r2SCAN+rVV10 gives K2SiO2(OH)2·5H2O [P21] an electrons per atom (filled shells, O 2p) of 5.1 and a band centre from the valence band top (filled shells, O 2p) of -2.78 eV.

r2SCAN+rVV10 predicts that CsYVS$_{4}$ [P2$_{1}$/m] has a volume of 27.4 Å³ per atom.

r2SCAN+rVV10 predicts that SbN$_{2}$H$_{6}$F$_{5}$ [Pnma] has a calculated band gap of 5.50 eV.

r2SCAN+U gives Np$_{2}$BrCl$_{5}$ [Pm] a mean Bader basin volume (Np) of 20.1 Å³, a mean Bader basin volume (Br) of 32.1 Å³ and a mean Bader basin volume (Cl) of 26.9 Å³.

r2SCAN+rVV10 gives Cs$_{2}$ZnVS$_{4}$ [Fddd] an energy above hull of 48 meV/atom, a cohesive energy of 3.84 eV/atom and a density of 3.58 g/cm³.

r²SCAN predicts that Ca2MgNi16 [R3m] has a volume of 12.6 Å³ per atom.

r2SCAN+rVV10 shifted to the HSE06 gap gives C$_{8}$H$_{5}$NO$_{2}$ [P-1] a refractive index at long wavelengths of 1.99, an electronic permittivity of 3.98, a refractive index at 589 nm of 2.17, a birefringence at long wavelengths of 0.938, a birefringence at 589 nm of 1.217 and an onset of direct absorption at 1 per μm of 3.19 eV.

r²SCAN predicts that CaMgPt2P2 [Pmc21] has an interband ε2 (3 eV) of 15 and an interband ε2 (5 eV) of 7.4.

r²SCAN gives CaWON$_{2}$ [P1] an electron density of states mass of 1.2 m_e, an effective density of conduction states at 300 K of 3.2e+19 per cm³, a distance to the next conduction band of 0.57 eV, a hole mass of 1.1 m_e, a hole density of states mass of 2.2 m_e and an effective density of valence states at 300 K of 8.4e+19 per cm³.

r2SCAN+rVV10 gives Rb3Cu3As2 [R-3m] an electron density of states mass of 1.0 m_e, an effective density of conduction states at 300 K of 2.6e+19 per cm³, a distance to the next conduction band of 0.33 eV, a hole mass of 1.3 m_e, a hole density of states mass of 4.2 m_e and an effective density of valence states at 300 K of 2.1e+20 per cm³.

r²SCAN predicts that Lu$_{2}$Se$_{3}$ [Fddd] has a r2SCAN gap without the coupling of 1.54 eV.

r²SCAN predicts that TaMnNi$_{2}$ [P4/mmm] has a bulk modulus of 202 GPa.

r2SCAN shifted to the HSE06 gap predicts that ScAlTeO$_{6}$ [P-31c] has an onset of direct absorption at 1 per μm of 5.49 eV, a calculated onset above band gap of 0.20 eV, an onset of direct absorption at 10 per μm of 5.95 eV, a direct absorption at 589 nm of 0.00 per μm and an efficiency of an ideal solar cell 0.5 μm thick by direct absorption of 0.0 %.

r2SCAN+U gives SrV$_{3}$O$_{7}$ [Pmmn] a bulk over shear modulus of 2.31, a longitudinal sound speed of 4.62 km/s, a transverse sound speed of 2.42 km/s, a mean sound speed of 2.71 km/s, a Debye temperature of 338 K and a minimum lattice thermal conductivity of 0.92 W/(m K).

r2SCAN+rVV10 gives BaPdScSe$_{3}$ [P2$_{1}$/m] a mean interband ε2 from 800 to 2500 nm of 3.5.

r²SCAN predicts that Ba$_{6}$CuAg [P-31c] has a nearest neighbours (Ba–Cu) of 3.24 Å and a nearest neighbours (Ba–Ag) of 3.34 Å.

r2SCAN+rVV10 gives C$_{5}$H$_{6}$ClNO$_{4}$S$_{2}$ [P2$_{1}$/c] a volume of 11.9 Å³ per atom. Experimentally, it has a volume of 12.52 Å³/atom (173 K, diffraction).

r2SCAN+rVV10 gives CsYP2S7 [P21/c] an energy above hull of 0.0 meV/atom, a cohesive energy of 4.16 eV/atom and a density of 3.01 g/cm³.

r²SCAN predicts that Sc$_{6}$Ru$_{5}$Pd [Immm] has a wavelength (dip in reflectance) of 460 nm and a reflectance (dip in reflectance) of 38 %.

HSE06 gives K3Ce2HoS6 [C2/m] (remark: 4f levels left out) a calculated least direct gap of 3.03 eV.

r²SCAN predicts that Zn3Al13 [Amm2] (remark: metallic, and in good metals electrons carry most of the heat) has a bulk over shear modulus of 2.25, a longitudinal sound speed of 6.33 km/s, a transverse sound speed of 3.34 km/s, a mean sound speed of 3.74 km/s, a Debye temperature of 444 K and a minimum lattice thermal conductivity of 1.2 W/(m K).

r2SCAN+U+rVV10 gives (NH$_{4}$)$_{2}$Ni(SO$_{4}$)$_{2}$·6H$_{2}$O [P2$_{1}$/c] a magnetisation of 0.072 T.

r2SCAN+rVV10 predicts that BaPd$_{2}$Bi$_{2}$ [P2$_{1}$/m] has a width of hyperbolic range of 0.00 eV and a mean interband ε2 from 800 to 2500 nm of 31.

r²SCAN predicts that LaPdCd [P-62m] has a colour CIELAB (L*) of 78, a colour CIELAB (a*) of 3, a colour CIELAB (b*) of 14 and a colour CIELAB (C*) of 14.

r²SCAN predicts that La2GaSbO7 [Imma] has a gap slope with pressure of 47.7 meV/GPa, a calculated gap slope with log volume of -8.21 eV, a calculated least direct gap slope with log volume of -7.92 eV and a hydrostatic bulk modulus of 172 GPa.

r2SCAN+rVV10 gives Sr$_{8}$Bi$_{3}$AsI$_{4}$ [R-3m] an electrons per atom (filled shells, As 4p) of 5.0, a band centre from the valence band top (filled shells, As 4p) of -1.11 eV, an electrons per atom (filled shells, I 5p) of 5.7 and a band centre from the valence band top (filled shells, I 5p) of -4.21 eV.

r²SCAN gives FePtAs6 [C2/m] an electrons per atom (filled shells, As 4p) of 3.3 and a band centre from the valence band top (filled shells, As 4p) of -4.27 eV.

r2SCAN+rVV10 gives Rb3ScSb2Te6 [C2/m] an electron mass (along a) of 0.38 m_e, an electron mass (along b) of 0.38 m_e and an electron mass (normal to the ab plane) of 7.5 m_e.

r²SCAN gives Y$_{2}$MgZn$_{16}$ [R3m] a states at the Fermi level of 0.22 per eV per atom.

r²SCAN gives Sc$_{3}$Te [Pnma] a mean Bader charge (Sc) of 0.66 e and a mean Bader charge (Te) of -1.98 e.

r²SCAN predicts that La2ScSnO [P4/mmm] has a resistivity times mean free path along worst axis of 41.3 ×10⁻¹⁶ Ω m².

r²SCAN gives Zr$_{2}$VNi$_{9}$ [P4/mmm] a permittivity at 633 nm (ε1) of 7.6 and a permittivity at 633 nm (ε2) of 49.